Simulation summary

r2SCAN run on Cd₂PaPuO₈ (#65) finished: calculated band gap = 1.46 eV
r2SCAN+rVV10 run on C₂₅H₂₈O₄ (#1) finished: calculated band gap = 3.39 eV
HSE06 run on NaSrAs (#62) finished: calculated band gap = 1.70 eV
HSE06 run on C₁₆H₁₆Cl₂O₂Sn (#9) finished: calculated band gap = 5.20 eV
r2SCAN run on Pa₂O₅ (#15) finished: calculated band gap = 3.14 eV
HSE06 run on Sr2EuPaO6 (C2/m) finished: calculated band gap = 3.39 eV
HSE06 run on LiBaAlBi₂ (#119) finished: calculated band gap = 0.30 eV
HSE06 run on K₂Mg(NH₂)₄ (#14) finished: calculated band gap = 3.96 eV
HSE06 run on CsCl-type CaTe finished: calculated band gap = 0.37 eV; vs experiment: CaTe (Fm-3m): optical gap 4.1 eV
r2SCAN run on NiPd₂S₂ (#72) finished: calculated band gap = 0.00 eV
HSE06 run on HfMn₄Ge₆ (#42) finished: calculated band gap = 0.00 eV
HSE06 run on C₁₇H₁₃N₃OS (#11) finished: calculated band gap = 2.61 eV
HSE06 run on La₂SnI₂ (#164) finished: calculated band gap = 0.42 eV
HSE06 run on Li₂Ag₂HgF₆ (#12) finished: calculated band gap = 2.52 eV
r2SCAN run on Ag₃Au₈Zn₂ (#65) finished: calculated band gap = 0.00 eV
GW (G0W0 from r2SCAN) run on Hg₃BeTe₄ (#121) finished: calculated band gap = 0.90 eV
HSE06 run on CaBiIn₂O₆ (#146) finished: calculated band gap = 0.82 eV
r2SCAN+rVV10 run on Tm₂(C₂O₄)₃·6H₂O (#2) (remark: 4f levels left out) finished: calculated band gap = 3.87 eV
r2SCAN run on HfPdAg (#63) finished: calculated band gap = 0.00 eV
HSE06 run on Li₃Ga(BO₃)₂ (#2) finished: calculated band gap = 6.20 eV
r2SCAN run on Ba₂SrRe₂N₆ (#12) finished: calculated band gap = 1.98 eV
r2SCAN run on Ba2Zn3Ga5 (P-4m2) finished: calculated band gap = 0.00 eV
HSE06 run on Mn2HfS4 (P4122) finished: calculated band gap = 1.39 eV
r2SCAN run on CaZn2Al4 (Cmmm) finished: calculated band gap = 0.00 eV
HSE06 run on Li₂CaSiO₄ (#121) finished: calculated band gap = 7.23 eV
HSE06 run on Ba2H3Cl (P-3m1) finished: calculated band gap = 3.04 eV
r2SCAN run on Y₂GaAl (#225) finished: calculated band gap = 0.00 eV
HSE06 run on CaIrF₆ (#12) finished: calculated band gap = 2.19 eV
HSE06 run on Rb2KNbOF5 (I4mm) finished: calculated band gap = 2.88 eV
HSE06 run on Rb₂NaPBr₆ (#225) finished: calculated band gap = 2.79 eV
HSE06 run on Ce₃NdPm₂N₆ (#12) (remark: 4f levels left out) finished: calculated band gap = 0.00 eV
HSE06 run on RbLaCr₂O₈ (#126) finished: calculated band gap = 3.83 eV